Computed values

With HSE, we obtain for In3GaAl2AsSb5 (space group P1) a calculated band gap of 0.9 eV.

With N12, we obtain for the (100) surface of CaZnP (space group C2/m) (9.6 Å film) a calculated band gap of 0.0 eV.

With r²SCAN, we obtain for GaZn$_{3}$Mo$_{2}$Ta$_{4}$ (space group Amm2) a calculated band gap of 0.0 eV.

Calculations on the (010) surface of WVAsP (space group Pmn2$_{1}$) (5.7 Å slab) with PBEsol+DMFT yield a calculated band gap of 0.0 eV.

With HSE, we obtain for the (100) surface of tetragonal AgCsCl$_{2}$ (5.0 Å slab) a calculated band gap of 4.3 eV. Measurements on bulk AgCsCl2 (Cmcm) find a band gap of 4.17 eV (powder, UV-vis absorption).

Calculations on the (11$\bar{2}$0) surface of RbHS (space group R3m) (15.5 Å slab) with HSE yield a calculated band gap of 3.9 eV.

Calculations on AlGa$_{5}$Mn$_{6}$ (space group Cmmm) with GGA-PBEsol yield a calculated band gap of 0.0 eV.

With GGA-PBEsol, we obtain for Be2Zn4TeSe5 (space group Cm) a calculated band gap of 1.3 eV.

With SCAN+rVV10, we obtain for VAg$_{3}$Se$_{4}$ (space group P$\bar{4}$3m) a calculated band gap of 0.8 eV.

Calculations on NiPt$_{2}$TiZr$_{2}$Ge$_{3}$ (space group Imm2) with r²SCAN yield a calculated band gap of 0.8 eV.

Calculations on CoRuLaB$_{2}$ (space group I$\bar{4}$m2) with BEEF-vdW yield a calculated band gap of 0.0 eV.

With GGA-PBEsol, we obtain for the (110) surface of TiHfCN (space group P4/mmm) (11.0 Å film) a calculated band gap of 0.0 eV.

Calculations on the (001) surface of InBiS$_{3}$ (space group Pnma) (13.0 Å slab) with GW (G0W0 from r²SCAN) yield a calculated band gap of 2.9 eV. As measured, InBiS3 (Pnma) has a band gap of 1.3 eV (film, 500 nm, optical absorption).

With HSE, we obtain for the (001) surface of TiWO$_{4}$ (space group P2$_{1}$) (10.1 Å slab) a calculated band gap of 0.8 eV.

Calculations on the (100) surface of Bi$_{2}$SnBa$_{2}$ (space group P4/mbm) (8.4 Å slab) with MGGAC yield a calculated band gap of 0.0 eV.

With rev-vdW-DF2, we obtain for the (10$\bar{1}$1) surface of AlP$_{3}$ (space group R$\bar{3}$m) (10.2 Å slab) a calculated band gap of 0.6 eV.

Calculations on TaLa$_{2}$LiO$_{6}$ (space group R$\bar{3}$) with BLYP yield a calculated band gap of 4.0 eV.

With HSE06+D3, we obtain for a two-dimensional crystal of ordered ZrS$_{1.75}$Se$_{0.25}$ (space group Cm) (3 monolayers) a calculated band gap of 1.7 eV.

With HSEsol, we obtain for the (10-10) surface of BaCu2Al (space group P63/mmc) (3.7 Å film) a calculated band gap of 0.0 eV.

With HSE, we obtain for Zn$_{20}$Fe$_{2}$Zr (space group Fd$\bar{3}$m) a calculated band gap of 0.0 eV.

Calculations on the (010) surface of YInSe3 (space group P21/m) (4.1 Å film) with r²SCAN yield a calculated band gap of 2.0 eV.

With GW (G0W0 from r²SCAN), we obtain for ordered MgMo$_{0.5}$W$_{0.5}$N$_{2}$ (space group C2/m) a calculated band gap of 1.4 eV.

With rev-vdW-DF2, we obtain for ordered NbTe$_{1.5}$Se$_{1.5}$ (space group Pm) a calculated band gap of 0.0 eV.

Calculations on CoNbC$_{2}$ (space group P4/mmm) with r²SCAN yield a calculated band gap of 0.0 eV.

Calculations on W$_{6}$NbTa$_{5}$ (space group Immm) with HSE yield a calculated band gap of 0.0 eV.

With HSE12s, we obtain for the (001) surface of ScAgSe2 (space group P212121) (19.6 Å film) a calculated band gap of 1.9 eV.

With HSE, we obtain for the (001) surface of orthorhombic perovskite CoNaF$_{3}$ (10.7 Å slab) (remark: not the ground state) a calculated band gap of 4.7 eV.

With r²SCAN, we obtain for ordered Ge$_{0.5}$Si$_{0.5}$C (space group Ama2) a calculated band gap of 0.0 eV.

Calculations on GaAuZr$_{4}$N$_{2}$ (space group P$\bar{6}$m2) with OFR2 yield a calculated band gap of 0.0 eV.

With GGA-PBEsol, we obtain for the (010) surface of InTi$_{5}$ (space group Amm2) (4.4 Å slab) a calculated band gap of 0.0 eV.

Calculations on ZnBaSe$_{2}$ (space group P4$_{2}$/m) with HSE yield a calculated band gap of 2.9 eV.

Calculations on the (001) surface of MgAgF4 (space group P21/c) (13.5 Å film) with HSE12 yield a calculated band gap of 0.0 eV.